Simulation summary

Q: What does rev-vdW-DF2 give for cubic TiSrO₃ (+1% uniaxial deformation along [111]) (remark: without LO-TO splitting)?
A: The highest Γ-point phonon frequency is 509 cm-1.
When unstrained TiSrO3 (cubic perovskite, Pm-3m) is measured, the highest zone-centre phonon is 546 cm⁻¹ (earlier experimental reports).

Q: What does Stillinger-Weber (force field) give for Zn₂Cd₂S₃Se (P3m1) (biaxially strained by -3% in the (0001) plane) (remark: without LO-TO splitting)?
A: The highest Γ-point phonon frequency is 461 cm-1.